r²SCAN gives Al2Cu2O5 in P2/m a volume per atom of 9.9 Å^3/atom.

r2SCAN+rVV10 gives NbLaF7 in C2/m a volume per atom of 13.8 Å^3/atom.

r²SCAN predicts that Ba2WPN5 in P21 has a volume per atom of 17.6 Å^3/atom.

r2SCAN+rVV10 gives LiFeSe2 in P42/mcm a volume per atom of 22.5 Å^3/atom.

r²SCAN predicts that Co2SiB in P21 has a volume per atom of 9.3 Å^3/atom.

r2SCAN+rVV10 predicts that AuCAs in P-3 has a volume per atom of 17.4 Å^3/atom.

r²SCAN gives Mo5Si2 in C2/c a volume per atom of 14.5 Å^3/atom.

r²SCAN gives CuCoVTiCa in P3m1 a volume per atom of 19.3 Å^3/atom.

r²SCAN predicts that IrMgBa2O6 in Fm-3m has a volume per atom of 13.2 Å^3/atom.

r²SCAN predicts that BiSi2Se6 in P-1 has a volume per atom of 30.7 Å^3/atom.

r²SCAN predicts that MnTe2 in P-3m1 has a volume per atom of 27.3 Å^3/atom. When MnTe2 (Pa-3) is measured, the volume is 27.89 Å³/atom (diffraction).

r2SCAN+rVV10 gives Ag2Al2Te3S in C2 a volume per atom of 27.6 Å^3/atom.

r2SCANh predicts that Na2SnOsO6 in P21/c has a volume per atom of 11.2 Å^3/atom.

r²SCAN gives Al5Ca2F19 in P21/m a volume per atom of 11.6 Å^3/atom.

r²SCAN gives VCa5P4 in R-3m a volume per atom of 29.0 Å^3/atom.

r2SCAN+D4 predicts that Bi4Li2Se7 in R-3m has a volume per atom of 26.8 Å^3/atom.

r²SCAN gives CuZr2Si in P21/m a volume per atom of 17.8 Å^3/atom.

r²SCAN gives Mn3Ge5 in P-4n2 a volume per atom of 15.1 Å^3/atom.

r²SCAN predicts that Al3B in Cmcm has a volume per atom of 13.6 Å^3/atom.

r²SCAN gives HfIn2O5 in P-1 a volume per atom of 12.7 Å^3/atom.

r2SCAN+U gives RuScFeO5 in P21/c a volume per atom of 10.6 Å^3/atom.

r2SCAN+rVV10 gives V2MgSe3 in P63/mmc a volume per atom of 18.9 Å^3/atom.

r²SCAN gives MgSc3Si in Cmce a volume per atom of 22.1 Å^3/atom.

r2SCAN+rVV10 gives CdI2Cl3 in P-1 a volume per atom of 32.1 Å^3/atom.

optB86b-vdW gives tetrafluoromethane phase II a volume per atom of 13.0 Å^3/atom. In the lab, it shows a volume of 13.28 Å³/atom (diffraction).

r2SCAN+rVV10 gives CuGe2Sb2 in P-3m1 a volume per atom of 23.0 Å^3/atom.

r2SCAN+U+rVV10 gives Co5TeO7 in P21 a volume per atom of 12.7 Å^3/atom.

r2SCAN+rVV10 gives Be3HgO4 in I-42m a volume per atom of 8.9 Å^3/atom.

r2SCAN+rVV10 predicts that AlZr2Sb2 in P4/nmm has a volume per atom of 22.7 Å^3/atom.

PBEsol gives GaAgSc6C2 in Fm-3m a volume per atom of 17.7 Å^3/atom.

r²SCAN gives TiMg3O5 in C2/c a volume per atom of 10.2 Å^3/atom.

r²SCAN predicts that Cu5LaSi in C2/m has a volume per atom of 15.6 Å^3/atom.